Calculations on the (001) surface of Cu₂Pt (No. 141) (thickness t = 22.3 Å) with r²SCAN yield a work function of 5.26 eV. Calculations on a neutral Zn-site vacancy (next to 3 Au, 4 Cu, 1 Ni and 6 Zn) in Zn₄Cu₂AuNi (No. 166) (32-atom host supercell) with r²SCAN yield a density of states within about 0.4 eV of the Fermi level of 0.309 states/eV per atom. Calculations on Pt-site Y in PtS (No. 131) (1 out of 16) with r²SCAN yield a lattice constant a of 3.524 Å, a lattice constant c of 6.170 Å, a mean distance from the doped site to its 4 nearest neighbours of 2.648 Å and a change in volume per atom of 2.595 %. With AM05, we obtain for a neutral Au-on-Cu antisite defect in Cu₄AuZr (No. 216) (24-atom host supercell) a density of states within about 0.4 eV of the Fermi level of 0.441 states/eV per atom. With LDA, we obtain for S substituting for O (site 5 of 7) in BaV2P4O14 (P-1) (1 in 28) a net spin moment of the cell of 8 μB and a largest spin moment on one atom of 1.893 μB. Calculations on Zr₄HfC₅ (No. 139) with HISS yield a density of states within about 0.2 eV of the Fermi level of 0.078 states/eV per atom. Calculations on Si-site Bi (site 2 of 2) in MoSi₇C₈ (No. 119) (1 out of 14) with GGA-PBEsol (remark: doubtful) yield a density of states within about 0.4 eV of the Fermi level of 0.246 states/eV per atom, a spin polarisation near the Fermi level of 0.77 %, a net spin moment of the cell of 0.121 μB and a largest spin moment on one atom of 0.736 μB. Calculations on In₅AuPd₆ (No. 71) with r²SCAN yield a formation energy of -0.53 eV per atom. With r²SCAN, we obtain for IrCa₄O₆ (No. 167) a largest spin moment on one atom of 0.604 μB. Experiment gives it an ordered moment of 0.42 μB (for Ir, 4 K, neutron powder diffraction). With r²SCAN, we obtain for Sr2Mg6Zn3 (P31m) a density of states within about 0.4 eV of the Fermi level of 0.580 states/eV per atom. With vdW-DF-cx, we obtain for Rb4Sn2Te9I (Cm) (middle pair) (remark: doubtful: it includes the strain energy of another functional's geometry) an interaction energy of the pair (negative for attraction) of 0.267 eV. With HISS, we obtain for the (100) surface of Ca2CuFeO3S (P4/nmm) (9.4 Å film) (remark: doubtful: this k-mesh is coarse for a metal) a work function of 4.08 eV. Calculations on Cu-site Zn in Al₂CuNb (No. 123) (1 out of 8) with GGA-PBEsol yield a substitution energy of -0.01 eV. With HSE, we obtain for the (101) surface of Ta2Nb2Mn (I4/mmm) (12.4 Å film) a density of states within about 0.2 eV of the Fermi level of 0.667 states/eV per atom. Calculations on a neutral P-site vacancy (site 2 of 5) in GaIn₇P₅As₃ (No. 156) (48-atom host supercell) with GGA-PBEsol (remark: doubtful) yield a net spin moment of the cell of 0.102 μB and a largest spin moment on one atom of 0.008 μB. Calculations on the (010) surface of BiSrO₂Cl (No. 11) (thickness t = 6.3 Å) with HSE yield a calculated smallest direct gap of 4.409 eV. Experiment gives bulk BiSrO2Cl (Cmcm) a band gap of 3.5 eV (powder). Calculations on a neutral Sc-site vacancy (next to 3 As, 2 S and 1 Se) in Sc₆As₃SeS₂ (No. 12) (36 atoms per supercell, pure elements as reference) with PET-OMAD-S (machine-learned potential) yield a formation energy of 2.82 eV. Calculations on fluorite-type Sn₂Pt with LDA (remark: doubtful) yield a density of states within about 0.4 eV of the Fermi level of 0.421 states/eV per atom. Calculations on Al substituting for Ga (site 2 of 3) in Y2Pt3PdGa4 (C222) (1 in 12) with r2SCAN+rVV10 yield a density of states within about 0.4 eV of the Fermi level of 0.505 states/eV per atom. Calculations on Sn-site In in SnNbS₂Se₂ (No. 164) (1 out of 4) with HSE yield a density of states within about 0.4 eV of the Fermi level of 0.277 states/eV per atom. Calculations on the (110) surface of Ca4AgCuN2 (Amm2) (5.7 Å film) with HISS (remark: doubtful: it includes the strain energy of another functional's geometry) yield a surface energy of 1.02 J/m². With N12, we obtain for a slab model of the (110) surface of AgAu₈Pd₂ (~8 Å thick, indexed on the ordered crystal's axes, outermost Au replaced by Hg) (remark: doubtful) a density of states within about 0.2 eV of the Fermi level of 0.307 states/eV per atom. With r²SCAN, we obtain for Pd substituting for Cu (site 1 of 4) in PtAg3Cu4 (Pmm2) (12.5% Pd) a density of states within about 0.4 eV of the Fermi level of 0.309 states/eV per atom. With r²SCAN, we obtain for a neutral Si-site vacancy in CuRhIrSi (No. 216) (32 atoms per supercell, pure elements as reference) a formation energy of 3.86 eV. Calculations on Nb substituting for Hf (site 1 of 2) in Hf4C2SbAs (P-6m2) (1 in 16) with WC (remark: doubtful: it includes the strain energy of another functional's geometry) yield a substitution energy of 0.54 eV. With r²SCAN, we obtain for a neutral Ta vacancy (site 2 of 2) in LaAlTa2O8 (Cm) (48-atom cell) a net spin moment of the cell of 1 μB and a largest spin moment on one atom of 0.517 μB. Calculations on Y5Ag2In (I4/mcm) with r²SCAN yield a lattice constant a of 8.037 Å and a lattice constant c of 13.50 Å. Calculations on a neutral P vacancy (site 4 of 6) in Ga7P6Sb (R3m) (42-atom cell) with r2SCAN+D3(BJ) (remark: doubtful) yield a net spin moment of the cell of 1 μB and a largest spin moment on one atom of 0.118 μB. With HSE, we obtain for Mg-site Sb in double perovskite La₂MgGeO₆ (1 out of 7) a calculated widest gap near the Fermi level of 1.606 eV, a calculated gap between filled and empty levels of 1.409 eV, a net spin moment of the cell of 1 μB and a largest spin moment on one atom of 0.160 μB. With r2SCAN+D3(BJ), we obtain for a neutral F vacancy (2-fold site) in Rb2NaNbOF5 (I4mm) (30-atom cell, from the pure elements) a formation energy of 7.10 eV. With HSE, we obtain for the (110) surface of YSrO (No. 12) (thickness t = 7.8 Å) a density of states within about 0.2 eV of the Fermi level of 0.623 states/eV per atom. With GGA-PBEsol, we obtain for Ti-site Zr (3-fold site) in Ti₃Hf₂N₄ (No. 164) (1 out of 12) a substitution energy of 0.25 eV.